Computed values

formula; space group; case; theory; remark; theoretical Eg [eV]; experiment
BaGa2; P4/nmm, tetragonal; -; DFT-PBE; -; 0.00; -
zinc-blende CdTe; F-43m, cubic; -1% [111] uniaxial strain; GW (G0W0 from PBE); -; 1.43; unstrained CdTe (β, F-43m): band gap 1.44 eV (300 K)
AgLiCl2; R-3m, rhombohedral; +0.5% [0001] uniaxial strain; HSE06@PBE; -; 4.14; -
PtNiSi2; Pmc21, orthorhombic; -1% [010] uniaxial strain; r2SCAN+rVV10; -; 0.00; -
In3NPAs; P3m1, trigonal; -; HSE03; -; 0.00; -
ordered Ba0.5Sr0.5RuO3; Fm-3m, cubic; (111)-plane biaxial strain: -1.5%, cell clamped out of plane; DFT-PBEsol; -; 0.00; -
ordered Cd0.5Zn0.5Te; P3m1, trigonal; -; HSE06@PBE; -; 1.60; -
Nb3Co3SnGeSi2; Pm, monoclinic; +2% strain along the [100] axis, no transverse cell relaxation; rev-vdW-DF2; -; 0.00; -
Hg6SeS2Te3; P31m, trigonal; -; DFT-PBEsol; -; 0.00; -
trigonal Se; P3221; -; HSE06@PBE; -; 1.52; band gap 1.74 eV (hexagonal, 300 K)
ScGaAl2N4; P-42m; -; revPBE; -; 2.85; -
ordered Ba0.5Sr0.5ZrO3; Amm2, orthorhombic; -; HSE06@PBE; -; 5.22; -
perovskite BaZrS3; Pnma; -; DFT-PBEsol; -; 0.59; band gap 1.78 eV (powder, diffuse reflectance)
LaLuAl2O6; I-42m, tetragonal; +2% [110] uniaxial strain; r2SCAN0+D4; -; 6.51; -
LiCuS2; Pnnm, orthorhombic; (010) plane strained biaxially by -3%; DFT-HSE06; -; 0.94; -
wurtzite GaAs; P63mc, hexagonal; -; DFT-HSE06; -; 0.94; GaAs (cubic, F-43m): band gap 1.35 eV
Ca3Ga2O5Cl2; I4/mmm, tetragonal; +1% [110] uniaxial strain; r2SCAN+rVV10; -; 3.21; -
HfZrIrP; Pm, monoclinic; with the lattice vectors of HfZrCoP; DFT-PBE; -; 0.00; -
Si2Mo2CN; Cmmm; -; rSCAN; -; 0.00; -
MgZn5O6; Cm, monoclinic; -; HSE06@PBE; -; 2.81; -
8H-SiC; -; -; HSE06@PBE; -; 2.68; band gap 2.86 eV (8H, indirect, exciton gap)
MnBiTe3; C2/m, monoclinic; -; rev-vdW-DF2; -; 0.00; -
ScBN2; Pmn21; -; GW (G0W0 from PBE); -; 1.82; -
defect chalcopyrite CdGa2Te4; -; -; rSCAN; -; 1.38; -
ZrS2; -; sheet, uniaxial ΔL/L0 = +4.8% along the in-plane direction orthogonal to a shortest lattice vector; HSE06@PBE; -; 2.14; -
TaCu; R-3m, rhombohedral; -; LDA+SOC; -; 0.00; -
ordered PbZr0.5Ti0.5O3; P4/mmm, tetragonal; -; AM05; -; 1.71; -
SnPtTe4; C2/m; -; HSEsol; -; 0.00; -
MgI2; P63/mmc; -; DFT-r2SCAN; -; 1.85; -
WTiO4; P-421m, tetragonal; (001)-plane biaxial strain: +4.5%, cell clamped out of plane; DFT-PBE; -; 0.00; -
LaAs; P63/mmc, hexagonal; starting from the wurtzite structure; DFT-HSE06; doubtful: the step to a band edge, which was taken from another method's bands, may not hold here; 0.40; -
BePdF6; R-3, rhombohedral; (0001)-plane biaxial strain: -3.6%, cell clamped out of plane; HSE06@PBE; -; 3.79; -